Calculated properties

- hcp elemental ruthenium, (0001) biaxial strain, ε = -1.6%: hybrid DFT (HSE06) atomic volume 13 Å^3/atom [lab value: unstrained Ru (P63/mmc): volume = 13.57 Å³/atom (diffraction)]
- orthorhombic Al₆TaV (space group Cmmm), (010) biaxial strain, ε = +1%: DFT-PBEsol atomic volume 15 Å^3/atom
- orthorhombic CaIn₄Pd (space group Cmcm): DFT-PBEsol atomic volume 23 Å^3/atom
- trigonal O₆Ru₂Sr (space group P3̄1m): vdW-DF3-opt1 atomic volume 13 Å^3/atom
- C2H8NO2P (space group P21/c): r²SCAN+D3(BJ) atomic volume 8 Å^3/atom
- trigonal Pt₂S₃Te₃Zr (space group P3m1): r²SCAN+rVV10 atomic volume 24 Å^3/atom
- triclinic dicalcium diarsenate (space group P1̄): DFT (r2SCAN) atomic volume 14 Å^3/atom
- rhombohedral Cd₂HfO₆Ti (space group R3), under uniaxial strain of -3% in the [0001] direction: PET-OMat-S (machine-learned potential) atomic volume 13 Å^3/atom
- tetragonal BaCa₂FGaO₄ (space group I4/mcm), (001) biaxial strain, ε = -3%: hybrid DFT (HSE06) atomic volume 13 Å^3/atom
- orthorhombic PTa₂ (space group Pnma): PET-OMat-S (machine-learned potential) atomic volume 16 Å^3/atom
- rhombohedral H₁₂MgO₉Te (space group R3): MACE-MPA-0 (machine-learned potential) atomic volume 9 Å^3/atom
- orthorhombic Ba₄Bi₂MgN₂Sr (space group Cmmm): hybrid DFT (HSE06) atomic volume 30 Å^3/atom
- A15 Ti3Ir (space group Pm-3n), +2% uniaxial strain along [001]: DFT-PBEsol atomic volume 15 Å^3/atom [lab value: unstrained Ti3Ir (Pm-3n): volume = 15.71 Å³/atom (diffraction)]
- tetragonal NbV₅W₄ (space group P4/mmm): r²SCAN+rVV10 atomic volume 15 Å^3/atom
- tetrabromomethane phase II: rVV10 atomic volume 29 Å^3/atom [lab value: volume = 31.88 Å³/atom (diffraction)]
- GeH2Br2 (space group C2/c): SevenNet-0+D3(BJ) (machine-learned potential) atomic volume 24 Å^3/atom
- monoclinic BeCdHgSe₃ (space group Cm): DFT-PBEsol atomic volume 24 Å^3/atom
- Cu2CdSiTe4 (space group Aem2): PBEsol+D3(BJ) atomic volume 26 Å^3/atom
- cubic Fe₄PdPt (space group F4̄3m), under uniaxial strain of -1% in the [001] direction: EAM (force field) atomic volume 12 Å^3/atom
- RuIr3O8 (space group Immm), -1% biaxial strain in the (100) plane: vdW-DF atomic volume 11 Å^3/atom
- orthorhombic AlBaLaO₄ (space group Imma): DFT (r2SCAN) atomic volume 16 Å^3/atom
- triclinic C₉H₈BrNO₂ (space group P1̄), at a pressure of 6 GPa: rVV10 atomic volume 8 Å^3/atom [lab value: C9H8BrNO2 (P-1) at ambient pressure: volume = 11.08 Å³/atom (296 K, diffraction)]
- Sr2Pd3ZnGe4 (space group P-4m2), +1% uniaxial strain along [001]: DFT-PBEsol atomic volume 19 Å^3/atom
- orthorhombic Cu₂La₂O₅ (space group Pbam), (001) biaxial strain, ε = +1.2%: DFT-PBEsol atomic volume 12 Å^3/atom [lab value: unstrained Cu2La2O5 (Pbam): volume = 12.52 Å³/atom (296 K, diffraction)]